Calculated properties

[GW (G0W0 from PBE)] AlB2N2As [Cm]: calculated electronic band gap = 2.17 eV
[LDA] alpha-quartz SiO₂ (remark: doubtful: it includes the strain energy of another functional's geometry): formation energy = -3.15 eV per atom; vs measured: formation enthalpy -910.9 kJ/mol (298 K, Kubaschewski thermochemical tables)
[MS2] Zr2NS [P4/mmm] (remark: doubtful: it includes the strain energy of another functional's geometry): formation energy = -1.33 eV per atom
[PBE] Sr₂ZrSnO₆ [No. 87], -1% biaxial strain in the (110) plane: V/N = 14.0 A^3/atom